Computed values

Compound  Space group  Case  expt.  Method  Remark  Result
Li5Zn2Ni3In5O15  C2  -  -  r²SCAN  -  maximum local magnetic moment 1.63 Bohr magnetons; magnetic polarization J 0.00 T; ferromagnetic stabilization energy relative to the lowest competing magnetic order -35 meV per magnetic atom
CsSiAsTe  P63mc  -  -  HSE06  -  calculated E_g 2.36 eV
FeGeO3  P-1  temperature: 300  -  Boltzmann equation in r2SCAN+U  without scattering by spins  directionally averaged κ_L at 300 K (BTE, r2SCAN+U) 10.70 W/m·K; lowest directional κ_L at 300 K (r²SCAN+U) 5.80 W/m·K; κ_L,max/κ_L,min (r2SCAN+U, 300 K) 2.7
CaNiBN  P4/nmm  -  -  LDA  -  repulsive spin-fluctuation interaction strength μ_s 0.03
Ag3Au3Sn10P12  R3m  temperature: 300  -  r2SCAN+rVV10  -  lattice thermal conductivity along the c axis at 300 K (BTE, r2SCAN) 0.49 W/m·K
Cd3Ga2Si2As2P2S4  P2  -  -  r²SCAN  -  calculated E_g 1.79 eV
K2(CO2)(C2O4)  C2/c  -  -  HSE06  -  calculated E_g 5.41 eV
SrMg2N2  Pnma  -  -  HSE06  -  formation energy -0.66 eV atom⁻¹
KPtIr2O6  Cmmm  -  -  PBEsol  -  modulus of elasticity in shear 80 GPa; Young's modulus of elasticity 212 GPa
CsGaTe2  C2/c  gap: HSE06, wavelength: 248, period: 100, width: 30, height: 150  -  Meep, on r2SCAN with the gap of HSE06  -  WGP extinction ratio at 248 nm 44.4 dB; wire grid polarizer transmission (248 nm) 41 %
Pb4Zr3TiO12  R3m  -  -  HSE06  -  average volume per atom 14.1 Å^3/atom
Hf4NbPtBi2  I4/mcm  -  -  r²SCAN  the magnetic order is undecided  net magnetic moment μ 0.10 Bohr magnetons per atom
KPdF5  P212121  -  -  r²SCAN  -  bulk modulus 24 GPa
ThGe4S6  P-1  -  -  HSE06, on the structure from r2SCAN+rVV10, of the electrons alone, at long wavelengths  -  birefringence at the HSE06 level 0.351; refractive index from the HSE06 hybrid functional 2.789
ZnSiSb2(101) surface  I-42d  -  -  r²SCAN  -  E_vac − E_VBM 4.58 eV
Al32O47  P2  -  -  r²SCAN  -  average volume per atom 8.6 Å^3/atom
Sc2SnS4  Pnma  (102) surface  -  r²SCAN  -  specific surface energy 0.55 J m⁻²
LiZn3  R32  -  -  PBEsol  -  room-temperature resistivity 10.2 μΩ cm
LiThSbO  P4/nmm  -  -  r²SCAN  -  density ρ 7.76 g/cm3; energy relative to competing phases -26 meV atom⁻¹; cohesive energy (E_coh) 5.39 eV atom⁻¹
Mg2HfTiN4(01-18) surface  R-3m  -  -  PBEsol  -  E_vac − E_VBM 4.16 eV
SrPd3O4  Pm-3n  -  volume 12.36 Å³/atom (diffraction)  r²SCAN  -  average volume per atom 12.5 Å^3/atom
Sr4BiAsO  I4mm  -  -  r2SCAN+rVV10  -  net magnetic moment μ 0.00 Bohr magnetons per atom
Cu3VO4  I-42m  -  -  r2SCAN+U  -  maximum phonon frequency ω_max at the Gamma point (no NAC) 736 1/cm; IR intensity ratio I_max/ΣI 57 %; I_IR of the most intense line 2808 km/mol per formula unit; volume-normalised total infrared band strength 52.40 km/mol per Å³; frequency ω of the phonon with the highest infrared intensity 720 1/cm
Nb5SiSb2  Pnma  -  -  r2SCAN+rVV10  -  density ρ 8.25 g/cm3; energy relative to competing phases 197 meV atom⁻¹; cohesive energy (E_coh) 5.86 eV atom⁻¹; DOS at E_F 0.67 per eV per atom
Pd5Al3  Pbam  -  -  r²SCAN  -  λ⟨ω²⟩ (r2SCAN) 95 meV²; α²F-weighted log-average phonon energy from r2SCAN 13.8 meV
MgHf3B4C2  R-3m  -  -  PBEsol  -  average volume per atom 10.8 Å^3/atom
AgBiS2  P3121  wavelength: 248  -  HSE06  -  n(248 nm, HSE06) 2.10; birefringence Δn (λ = 248 nm, HSE06 bands) 0.430
MgAl10O16  R3m  temperature: 300, grain: 20, mass of: Mg, mass: 65.4  -  Boltzmann equation in the hybrid HSE06, with Mg's mass set to 65.4  -  relative coherence contribution to the lattice thermal conductivity at 300 K (BTE, HSE06, mass of one element modified) 6.82 %; Γ_4ph/Γ_total of heat-carrying modes (300 K, BTE, HSE06, modified mass for one element) 2.0 %; 50% heat accumulation mean free path Λ_50 at 300 K from the Boltzmann transport equation (HSE06, mass substitution on one element) 102.1 nm; κ_L along a at 300 K (HSE06 BTE, one element's mass changed) 20.91 W/m·K; κ_ph,b (300 K, HSE06 BTE, modified mass for one atomic species) 20.91 W/m·K; lattice thermal conductivity along the c axis at 300 K (BTE, HSE06) with the atomic mass of one element altered 20.65 W/m·K
RbSc5Te8  C2/m  temperature: 300  -  Boltzmann equation in r2SCAN  -  isotropic average of the lattice thermal conductivity at 300 K at the r2SCAN level 0.62 W/m·K; lowest directional κ_L at 300 K (r2SCAN, phonon BTE) 0.39 W/m·K; r2SCAN Boltzmann-transport lattice thermal conductivity anisotropy (highest/lowest direction) at 300 K 2.35; mean ratio of phonon line width to phonon frequency at 300 K (DFT-BTE, r2SCAN) 6.40 %; fraction of the phonon thermal conductivity carried by interband tunneling at 300 K (r2SCAN BTE) 24.00 %
MgSiN2  Pmc21  -  -  r2SCAN, for one domain at 0 K  -  unsigned longitudinal piezoelectric modulus d in the c direction 5.8 pC/N
cubic InAs  F-43m  -  -  HSEsol  -  net magnetic moment μ 0.00 Bohr magnetons per atom
WSeS  P-6m2  (10-11) surface  -  r2SCAN+rVV10  may be polar  specific surface energy 1.46 J m⁻²